First-principles data

compound, symmetry, system, theory, remark, result, lab value
Al₃AsSb₂, "P3m1, trigonal", -, DFT-LDA, -, electron effective mass m* 0.11 m0, -
TiMoIr₃Co₃, "Pm, monoclinic", -, DFT (PBE), -, ΔH_f -0.35 eV atom⁻¹, -
MgPbF₆, "P4/mmm, tetragonal", under 6 GPa pressure, DFT (PBE), -, DOS within ~0.2 eV of E_F 0.292 states/eV per atom, -
ordered In₀.₅Ga₀.₅S₀.₅Se₀.₅, -, "atomically thin sheet, strained -0.75% along both in-plane axes", HSE06@PBE, -, calculated E_g 2.20 eV, -
NbWTe4, -, "sheet, +3% uniaxial strain along a shortest lattice vector", PW91, -, calculated E_g 0.00 eV, -
GaAl4As5, Cm, "-3% uniaxial strain along [001], other dimensions held", DFT (PBEsol), -, direction-averaged hole mass m_h (harmonic mean) 0.220 m0; energy difference ΔE with respect to the unstrained lattice 9.391 meV atom⁻¹; longitudinal stress in uniaxial tension (+) or compression (−) -4.398 GPa, -
FeNiCdPb, "P4mm, tetragonal", -, DFT (r2SCAN), -, DOS within ~0.2 eV of E_F 0.675 states/eV per atom; average Fermi velocity 3.422 10⁵ m/s; spin polarisation in the vicinity of the Fermi level -52.01 %; largest local spin magnetic moment μ_spin 2.886 μB, -
Ba₂BiTaO₆, "Pmm2, orthorhombic", under biaxial strain of +4.5% in the (100) plane, HSE06@PBE, -, calculated E_g 3.04 eV, "Ba2BiTaO6 (R-3): band gap = 3.2 eV (film, 40 nm, optical absorption)"
Si₆CGe₅, "P3m1, trigonal", -, DFT (PBE), -, unit-cell edge length a 3.846 Å; unit-cell parameter c 18.88 Å; ρ_calc 3.733 g/cm^3; nearest-neighbor distance averaged over all atoms 2.296 Å; distance from silicon to the closest atom in its first coordination shell 1.908 Å; maximum distance from Si to its first-shell neighbors 2.423 Å, -
ordered Mo₀.₅W₀.₅S₂, "P-6m2, hexagonal", -, rVV10, -, ΔH_f -0.93 eV atom⁻¹, -
h-boron nitride, "P6₃/mmc, hexagonal", uniaxially strained by +2% along [1-100], vdW-DF-cx, -, volume per atom 8.9 A^3/atom, unstrained BN (P63/mmc): volume = 9.04 Å³/atom (diffraction)
ordered Cd₀.₂₅Zn₀.₇₅Te, "P-43m, cubic", -, SevenNet-0 (machine-learned potential), -, volume per atom 31.1 A^3/atom, -
C49 titanium disilicide, "Cmcm, orthorhombic", "+2% [010] uniaxial strain, lateral dimensions fixed", MACE-MPA-0 (machine-learned potential), -, energy difference ΔE with respect to the unstrained lattice 3.752 meV atom⁻¹; longitudinal stress in uniaxial tension (+) or compression (−) 4.127 GPa, -
Fe5Pt3, Im-3m, -, DFT (PBE), -, ΔH_f -0.04 eV atom⁻¹, -
WSeTe, P-3m1, -, optB88-vdW, doubtful: it includes the strain energy of another functional's geometry, ΔH_f -0.18 eV atom⁻¹, -
Mg4GeHfO8, P3m1, -, SevenNet-0 (machine-learned potential), -, volume per atom 12.0 A^3/atom, -